DFT results

| Crystal | Symmetry | Case | Functional | Result | expt. |
|---|---|---|---|---|---|
| Sm3Er2Pt2Pb | I-42m | (001) surface, another cut | r2SCAN | γ_surf 0.95 J/m2 | - |
| OsSeS | Pca21 | - | the study of doping limits (r2SCAN, against HSE06's band edges) | p-type Fermi level limit above E_v -0.38 eV; n-type doping limit (E_CBM − E_F) -1.58 eV | - |
| alpha-Zn3V2O8 | - | - | r2SCAN+U | K_0 131 GPa | bulk modulus = 115 GPa (powder, high-pressure XRD to 15 GPa) |
| Sc4Hf3Zr2C6N2HF | R-3m, no. 166 | - | r2SCAN | volume per atom 12.2 Å3/atom | - |
| Nb7S12F (001) | Cm, no. 8 | - | r2SCAN+rVV10 | γ_surf 0.10 J/m2 | - |
| Y2Rh6Si | Fm-3m | - | r2SCAN | formation energy -0.79 eV/atom | - |
| Pd3PtInAl | Pmn21, no. 31 | - | r2SCAN+rVV10 | formation energy -0.69 eV/atom | - |
| Pd8AsS | P-4, no. 81 | - | HSE06 | density 10.56 g/cm^3; E_hull (compound itself excluded from the hull) 8 meV per atom | - |
| 1T-PtTe2 (0001) | - | slab: large | BEEF-vdW, on RPBE's structures | E_ads(H) from BEEF-vdW 1.08 eV; BEEF-vdW adsorption energy of OOH 4.23 eV; ΔΔE_ads(H − OOH) from DFT with BEEF-vdW -3.15 eV | - |
| Mg2SnSiN4 (100) | Pc, no. 7 | - | r2SCAN+rVV10 | γ_surf 2.10 J/m2 | - |
| CsHf2Te4 | P2/m, no. 10 | - | r2SCAN+rVV10 | K_0 27 GPa | - |
| ScHf3P2S4 | R-3m, no. 166 | - | r2SCAN+rVV10 | G-modulus 34 GPa; Young's modulus E 83 GPa | - |
| MoPt2-type VPt2 | Immm | (010) surface | r2SCAN | γ_surf 2.19 J/m2 | - |
| cubic CaGeO3 perovskite | Pm-3m, no. 221 | - | HSE06 | calculated electronic band gap 2.89 eV | - |
| BaTh(BO3)2 | R-3, no. 148 | - | r2SCAN | formation energy -3.24 eV/atom | - |
| La3InO6 | P21/c, no. 14 | - | r2SCAN | total (electronic + ionic) dielectric constant 40.8 | - |